Compound & Space group & Case & measured & Method & Remark & Result \\
\hline
Au2O8Pb5 & I4/mmm & lattice fixed to that of Ba5Au2O8 & - & HSE06 hybrid DFT & - & computed minimum direct energy gap 0.976 eV \\
AlCSc3 & P63/mmc & - & - & DFT-LDA & - & D(E) averaged from about 0.2 eV below to about 0.2 eV above E_F 0.295 states/eV per atom \\
CdSeTe5Zn5 & Cm & - & - & evGW0@r²SCAN & - & computed band gap 1.90 eV \\
C4CrNb3 & Pm-3m & +1% equibiaxial strain in (001) & - & r2SCAN meta-GGA & - & total magnetic moment per atom 0.29 μB/atom \\
Lu2O6TiZn & R-3 & - & - & MS-B86bl & - & volume 12.0 A^3/atom \\
CoCuNi2 & P2/m & - & - & EAM (force field) & - & volume 11.2 A^3/atom \\
Ti2ZrVGe2 & P-4m2 & -1% biaxial strain in the (001) plane & - & SG4 & - & D(E) averaged from about 0.2 eV below to about 0.2 eV above E_F 0.837 states/eV per atom; strain energy 2.839 meV per atom; average in-plane normal stress (+ tensile, − compressive) -2.735 GPa \\
Au2BeSe4Si & I-42m & - & - & PET-OMAD-S (machine-learned potential) & - & Voigt–Reuss–Hill shear modulus 25.17 GPa; modulus of elasticity (Hill average) 67.57 GPa; c11 85.99 GPa; c12 55.16 GPa; c13 65.12 GPa; c33 112.8 GPa \\
t-lanthanum niobate & - & - & LaNbO4 (C2/c): volume = 13.95 Å³/atom (diffraction) & r²SCAN+SOC & - & volume 14.2 A^3/atom \\
HgZn5S4Te2 & R3 & +3% shear strain between [11-20] and [0001] & - & Stillinger-Weber (force field) & - & strain energy 1.866 meV per atom; shear stress 0.836 GPa \\
Zr2N2Se & P63/mmc & - & - & HSE06 hybrid DFT & - & lowest optical-branch frequency at the BZ center (negative for an imaginary mode) 72.61 1/cm \\
Cu2Ni3Ti & P4/mmm & - & - & r2SCAN meta-GGA & - & heat of formation -0.16 eV per atom \\
fluorite-type PtSn2 & Fm-3m & +1.2% equibiaxial strain in (110) & - & WC & - & D(E) averaged from about 0.2 eV below to about 0.2 eV above E_F 0.366 states/eV per atom; Fermi velocity averaged over the Fermi surface 8.628 10⁵ m/s \\
AlGaIn3N5 & R3m & - & - & r2SCAN meta-GGA & - & volume 13.7 A^3/atom \\
Ag2GeHgS3Te & Cm & - & - & HSE06 hybrid DFT & - & Ag2HgGeS4–Ag2HgGeTe4 mixing energy (I-42m endmembers as reference) 16.08 meV per atom \\
Br6CdIrRb & P312 & - & - & DFT (PBEsol) & - & compression modulus 15 GPa \\
KTlPb2Cl6 & R3 & - & - & DFT-LDA & doubtful: it relaxed to a cell whose proportions differ from the given one's by over 8% & compression modulus 15 GPa \\
γ-MoC & P-6m2 & +3% biaxial strain in the (10-10) plane, other dimensions held & - & MS2 & - & D(E) averaged from about 0.2 eV below to about 0.2 eV above E_F 0.215 states/eV per atom; Fermi velocity averaged over the Fermi surface 5.190 10⁵ m/s; strain energy 49.75 meV per atom; average in-plane normal stress (+ tensile, − compressive) 24.32 GPa \\
CdCl6NaRbSn & R3 & - & - & r2SCAN meta-GGA & - & average high-frequency dielectric constant 3.382; long-wavelength index of refraction (isotropic average) 1.839; birefringence Δn (n_e − n_o) -0.040 \\
AgPd2Pt & P4/mmm & - & - & N12 & - & D(E) averaged from about 0.2 eV below to about 0.2 eV above E_F 1.439 states/eV per atom; Fermi velocity averaged over the Fermi surface 2.451 10⁵ m/s; Voigt–Reuss–Hill shear modulus 54.62 GPa; modulus of elasticity (Hill average) 148.2 GPa; c11 283.6 GPa; c12 92.51 GPa \\
Cu2In & Cmcm & - & - & HSE06 hybrid DFT & without LO-TO splitting & highest phonon wavenumber at q = 0 (without LO–TO splitting) 202 1/cm \\
Al2In2PSb3 & P3m1 & - & - & DFT (PBEsol) & - & D(E) averaged from about 0.2 eV below to about 0.2 eV above E_F 0.066 states/eV per atom; Voigt–Reuss–Hill shear modulus 23.20 GPa; modulus of elasticity (Hill average) 60.50 GPa; c11 81.95 GPa; c12 38.38 GPa; c13 29.23 GPa \\
KGaGe & P63/mmc & - & - & BEEF-vdW & - & volume 30.2 A^3/atom \\
GeKNO & Pmmn & - & - & DFT (PBEsol) & - & heat of formation -0.74 eV per atom \\